Simulation summary

monoclinic Cu2SiS3 (Cc), (010) surface, 16.6 Å film by HSEsol => calculated E_g 1.6 eV; vs experiment: bulk Cu2SiS3 (Cc): band gap = 2.56 eV (powder)
orthorhombic ZrV2N4 (#63) by GGA-PBEsol => calculated E_g 0.0 eV
tetragonal Sr2CaTcO6 (#87) by DFT-LDA => calculated E_g 0.0 eV
Hf5CN4 (C2/m), (100) surface, 13.9 Å film by HSEsol => calculated E_g 0.0 eV
monoclinic In3NAsSb (0 1 0) surface (#8), 6.1 Å thick film by HSE => calculated E_g 1.2 eV
NaLiBe2As2 (P-3m1), (11-20) surface, 3.8 Å film by HSE => calculated E_g 2.2 eV
orthorhombic Ta5Mo (0 1 0) surface (#65), 6.9 Å thick film by HISS => calculated E_g 0.0 eV
NaLuSe2 (R-3m), (11-20) surface, 8.0 Å film by HSE => calculated E_g 3.1 eV